According to GGA-PBEsol, rhombohedral CoPt2Al4 (R-3m, rhombohedral) has a cell volume per atom of 15 Å³/atom.

At the r²SCAN level, hexagonal Zr3Cu3Sn3H2 (P-62m, hexagonal) shows a cell volume per atom of 16 Å³/atom.

According to r2SCAN+rVV10, orthorhombic Y4ZnTe3 (Cmmm, orthorhombic) has a cell volume per atom of 28 Å³/atom.

According to r²SCAN, triclinic Hf3SnO8 (P1, triclinic) has a cell volume per atom of 12 Å³/atom.

At the r²SCAN level, tetragonal Ag4HfTe4 (I-42m, tetragonal) shows a cell volume per atom of 30 Å³/atom.

At the r2SCAN+rVV10 level, Sn4Se4I (I4/m) shows a cell volume per atom of 30 Å³/atom.

At the r2SCAN+rVV10 level, rhombohedral GeP2Se6 (R3, rhombohedral) shows a cell volume per atom of 25 Å³/atom.

At the r2SCAN+rVV10 level, hexagonal Ba4Sn9Bi3 (P6_3/mmc, hexagonal) shows a cell volume per atom of 32 Å³/atom.

At the r²SCAN level, monoclinic Sr2Al2Si3 (C2/m, monoclinic) shows a cell volume per atom of 25 Å³/atom.

At the r2SCAN+rVV10 level, triclinic Re2Se3S (P-1, triclinic) shows a cell volume per atom of 20 Å³/atom.

At the r2SCAN+rVV10 level, Ga4Te (I4/m) shows a cell volume per atom of 21 Å³/atom.

At the r²SCAN level, rhombohedral Pt2AgCd4 (R-3m, rhombohedral) shows a cell volume per atom of 19 Å³/atom.

According to HSE, Ca2CdP2 (Cmc21) has a cell volume per atom of 24 Å³/atom. When it is measured, the volume is 23.95 Å³/atom (296 K, diffraction).

According to r²SCAN, monoclinic Ag2InGaO4 (P2/m, monoclinic) has a cell volume per atom of 13 Å³/atom.

At the r²SCAN level, monoclinic Sr3In4Al2 (Cm, monoclinic) shows a cell volume per atom of 28 Å³/atom.

According to r²SCAN, cubic NdMgCu4 (F-43m, cubic) has a cell volume per atom of 16 Å³/atom.

At the r²SCAN level, cubic AcAs (Fm-3m, cubic) shows a cell volume per atom of 33 Å³/atom.

At the r²SCAN level, trigonal BaCu2GeSe4 (P3_121, trigonal) shows a cell volume per atom of 25 Å³/atom.

At the r²SCAN level, cubic Pt7In (Fm-3m, cubic) shows a cell volume per atom of 16 Å³/atom.

At the GGA-PBEsol level, CaW2B6 (Immm) shows a cell volume per atom of 10 Å³/atom.

At the r²SCAN level, orthorhombic Y2AuSn (Amm2, orthorhombic) shows a cell volume per atom of 26 Å³/atom.

At the r2SCAN+rVV10 level, MgHg3S4 (I-42m) shows a cell volume per atom of 25 Å³/atom.

According to r²SCAN, CaZn2O3 (Immm) has a cell volume per atom of 12 Å³/atom.

According to r²SCAN, tetragonal Th2Rh2Pb (P4/mbm, tetragonal) has a cell volume per atom of 23 Å³/atom.